Calculated properties

MgCd3S2Se2 (space group P3m1)
functional: PET-OMat-S (machine-learned potential)
C44: 14.61 GPa
Hill-averaged Poisson ratio: 0.348
polycrystalline longitudinal sound velocity: 3.986 km/s
isotropic aggregate VS: 1.925 km/s
Debye temperature ΘD from the average sound velocity: 214.0 K

Cd3HgS3Se (space group R3m)
functional: Stillinger-Weber (force field)
C44: 30.71 GPa
Hill-averaged Poisson ratio: 0.263
polycrystalline longitudinal sound velocity: 4.269 km/s
isotropic aggregate VS: 2.420 km/s
Debye temperature ΘD from the average sound velocity: 271.8 K

Hg5SSe3Te (space group R3m)
functional: PBEsol
C44: 12.09 GPa
Hill-averaged Poisson ratio: 0.372
polycrystalline longitudinal sound velocity: 2.938 km/s
isotropic aggregate VS: 1.327 km/s
Debye temperature ΘD from the average sound velocity: 144.7 K

WCoF6 (space group R-3)
functional: PET-OMat-S (machine-learned potential)
C44: 28.66 GPa
Hill-averaged Poisson ratio: 0.220
polycrystalline longitudinal sound velocity: 3.231 km/s
isotropic aggregate VS: 1.935 km/s
Debye temperature ΘD from the average sound velocity: 259.6 K

ZrPdSn (space group P63mc)
functional: MACE-MPA-0 (machine-learned potential)
C44: 65.28 GPa
Hill-averaged Poisson ratio: 0.294
polycrystalline longitudinal sound velocity: 4.383 km/s
isotropic aggregate VS: 2.366 km/s
Debye temperature ΘD from the average sound velocity: 287.7 K

ZrCu2P2 (space group P-3m1)
functional: PET-OMAD-S (machine-learned potential)
C44: 26.66 GPa
Hill-averaged Poisson ratio: 0.345
polycrystalline longitudinal sound velocity: 5.547 km/s
isotropic aggregate VS: 2.701 km/s
Debye temperature ΘD from the average sound velocity: 366.2 K

Bi2Zn2RbCs (space group P-3m1)
functional: PET-OMat-S (machine-learned potential)
C44: 7.33 GPa
Hill-averaged Poisson ratio: 0.228
polycrystalline longitudinal sound velocity: 2.531 km/s
isotropic aggregate VS: 1.502 km/s
Debye temperature ΘD from the average sound velocity: 145.1 K

ZnTiHf (space group P4/nmm)
functional: MACE-MPA-0 (machine-learned potential)
C44: 83.79 GPa
Hill-averaged Poisson ratio: 0.304
polycrystalline longitudinal sound velocity: 4.359 km/s
isotropic aggregate VS: 2.315 km/s
Debye temperature ΘD from the average sound velocity: 293.5 K

CuAu2Ti (space group P4mm)
functional: SevenNet-l3i5 (machine-learned potential)
C44: 32.52 GPa
Hill-averaged Poisson ratio: 0.436

Na3GaI4 (space group I4/mmm)
functional: PET-OMat-S (machine-learned potential)
C44: 6.22 GPa
Hill-averaged Poisson ratio: 0.275
polycrystalline longitudinal sound velocity: 2.668 km/s
isotropic aggregate VS: 1.487 km/s
Debye temperature ΘD from the average sound velocity: 150.0 K

Ca4B2O6BrCl (space group P3m1)
functional: MACE-MPA-0+D3(BJ) (machine-learned potential)
C44: 10.51 GPa
Hill-averaged Poisson ratio: 0.335
polycrystalline longitudinal sound velocity: 5.499 km/s
isotropic aggregate VS: 2.739 km/s
Debye temperature ΘD from the average sound velocity: 368.0 K

Al6GaN3P4 (space group R3m)
functional: PET-MAD-S 1.6 (machine-learned potential)
C44: 55.79 GPa
Hill-averaged Poisson ratio: 0.262
empirically predicted hardness HV: 9.126 GPa
polycrystalline longitudinal sound velocity: 7.954 km/s
isotropic aggregate VS: 4.518 km/s
Debye temperature ΘD from the average sound velocity: 594.4 K

Al3RhSc3Si2 (space group P-62m)
functional: MACE-MPA-0 (machine-learned potential)
C44: 88.98 GPa
Hill-averaged Poisson ratio: 0.223
polycrystalline longitudinal sound velocity: 6.956 km/s
isotropic aggregate VS: 4.152 km/s
Debye temperature ΘD from the average sound velocity: 531.7 K

In2PtAg (space group P4/mmm)
functional: PET-MAD-S 1.6 (machine-learned potential)
remark: doubtful: it relaxed to a cell whose proportions differ from the given one's by over 8%
C44: 34.24 GPa
Hill-averaged Poisson ratio: 0.444

Zn2SeTe (space group P3m1)
functional: Stillinger-Weber (force field)
C44: 28.31 GPa
Hill-averaged Poisson ratio: 0.316
polycrystalline longitudinal sound velocity: 4.723 km/s
isotropic aggregate VS: 2.449 km/s
Debye temperature ΘD from the average sound velocity: 276.7 K

Al2Ga2P3Sb (space group R3m)
functional: PET-OMat-S (machine-learned potential)
C44: 35.05 GPa
Hill-averaged Poisson ratio: 0.259
empirically predicted hardness HV: 5.667 GPa
polycrystalline longitudinal sound velocity: 5.597 km/s
isotropic aggregate VS: 3.191 km/s
Debye temperature ΘD from the average sound velocity: 371.4 K

InVZr2 (space group P4/mmm)
functional: PET-OMat-S (machine-learned potential)
C44: 47.46 GPa
Hill-averaged Poisson ratio: 0.334
polycrystalline longitudinal sound velocity: 4.428 km/s
isotropic aggregate VS: 2.210 km/s
Debye temperature ΘD from the average sound velocity: 269.8 K

Mg3Cd3S5Te (space group P3m1)
functional: SevenNet-0 (machine-learned potential)
C44: 12.67 GPa
Hill-averaged Poisson ratio: 0.362
polycrystalline longitudinal sound velocity: 4.261 km/s
isotropic aggregate VS: 1.984 km/s
Debye temperature ΘD from the average sound velocity: 224.2 K

Ta3NbHf2C6 (space group P3m1)
functional: PET-OMAD-S (machine-learned potential)
C44: 206.7 GPa
Hill-averaged Poisson ratio: 0.250
polycrystalline longitudinal sound velocity: 6.179 km/s
isotropic aggregate VS: 3.568 km/s
Debye temperature ΘD from the average sound velocity: 525.1 K

MgBeSi2As4 (space group I-42m)
functional: PET-OMAD-S (machine-learned potential)
C44: 47.26 GPa
Hill-averaged Poisson ratio: 0.277
polycrystalline longitudinal sound velocity: 5.517 km/s
isotropic aggregate VS: 3.063 km/s
Debye temperature ΘD from the average sound velocity: 368.5 K

ZnAgCd2 (space group P4mm)
functional: PET-MAD-S 1.6 (machine-learned potential)
remark: doubtful: it relaxed to a cell whose proportions differ from the given one's by over 8%
C44: 6.94 GPa
Hill-averaged Poisson ratio: 0.435
polycrystalline longitudinal sound velocity: 3.016 km/s
isotropic aggregate VS: 1.024 km/s
Debye temperature ΘD from the average sound velocity: 131.4 K

InZnY2 (space group P4/mmm)
functional: MACE-MPA-0 (machine-learned potential)
C44: 40.39 GPa
Hill-averaged Poisson ratio: 0.290
polycrystalline longitudinal sound velocity: 4.011 km/s
isotropic aggregate VS: 2.182 km/s
Debye temperature ΘD from the average sound velocity: 248.3 K

ZnCu3Y2 (space group R-3m)
functional: MACE-MPA-0 (machine-learned potential)
C44: 22.16 GPa
Hill-averaged Poisson ratio: 0.332
polycrystalline longitudinal sound velocity: 4.055 km/s
isotropic aggregate VS: 2.035 km/s
Debye temperature ΘD from the average sound velocity: 261.0 K

AlTi3CN MAX phase (space group P-3m1)
functional: PET-OMAD-S (machine-learned potential)
C44: 122.6 GPa
Hill-averaged Poisson ratio: 0.209
polycrystalline longitudinal sound velocity: 8.321 km/s
isotropic aggregate VS: 5.045 km/s
Debye temperature ΘD from the average sound velocity: 723.9 K
measured: AlTi3CN (312 MAX phase, P63/mmc): Poisson's ratio 0.21, Debye temperature 795 K (from elastic constants); AlTi3CN (alloy, P63/mmc): longitudinal speed of sound 9.092 km/s (99% dense, resonant ultrasound spectroscopy), transverse speed of sound 5.514 km/s (99% dense, resonant ultrasound spectroscopy)

Mg2Sr2SiGe (space group P4mm)
functional: HSE06
C44: 34.38 GPa
Hill-averaged Poisson ratio: 0.193
polycrystalline longitudinal sound velocity: 5.080 km/s
isotropic aggregate VS: 3.133 km/s
Debye temperature ΘD from the average sound velocity: 347.1 K

In2CuIrMg4 (space group P-6m2)
functional: MACE-MPA-0 (machine-learned potential)
C44: 28.01 GPa
Hill-averaged Poisson ratio: 0.321
polycrystalline longitudinal sound velocity: 4.098 km/s
isotropic aggregate VS: 2.107 km/s
Debye temperature ΘD from the average sound velocity: 259.4 K

RbInO2 (space group R-3m)
functional: PET-OMAD-S (machine-learned potential)
C44: 38.12 GPa
Hill-averaged Poisson ratio: 0.278
polycrystalline longitudinal sound velocity: 4.981 km/s
isotropic aggregate VS: 2.763 km/s
Debye temperature ΘD from the average sound velocity: 368.4 K

Nb2HfN (space group P4/nmm)
functional: PBEsol
C44: 51.14 GPa
Hill-averaged Poisson ratio: 0.360
polycrystalline longitudinal sound velocity: 5.277 km/s
isotropic aggregate VS: 2.466 km/s
Debye temperature ΘD from the average sound velocity: 337.2 K

BaBeAsH (space group P3m1)
functional: MACE-MPA-0 (machine-learned potential)
C44: 45.99 GPa
Hill-averaged Poisson ratio: 0.220
polycrystalline longitudinal sound velocity: 4.734 km/s
isotropic aggregate VS: 2.836 km/s
Debye temperature ΘD from the average sound velocity: 351.3 K

NiFeZr4 (space group P4/mmm)
functional: EAM (force field)
C44: 75.10 GPa
Hill-averaged Poisson ratio: 0.336
polycrystalline longitudinal sound velocity: 4.929 km/s
isotropic aggregate VS: 2.449 km/s
Debye temperature ΘD from the average sound velocity: 312.2 K
measured: Zr2Ni0.5Fe0.5 (alloy, I4/mcm): Debye temperature 232 K (calorimetric, T^3 term of low-temperature heat capacity in 9 T)

MoCs2OF5 (space group I4mm)
functional: PBEsol
C44: 5.27 GPa
largest on-site spin moment: 0.505 μB
Hill-averaged Poisson ratio: 0.333
polycrystalline longitudinal sound velocity: 2.292 km/s
isotropic aggregate VS: 1.148 km/s
Debye temperature ΘD from the average sound velocity: 139.3 K

Cd2Ba2P2O (space group I4/mmm)
functional: MACE-MPA-0 (machine-learned potential)
C44: 16.21 GPa
Hill-averaged Poisson ratio: 0.333
polycrystalline longitudinal sound velocity: 4.038 km/s
isotropic aggregate VS: 2.020 km/s
Debye temperature ΘD from the average sound velocity: 230.6 K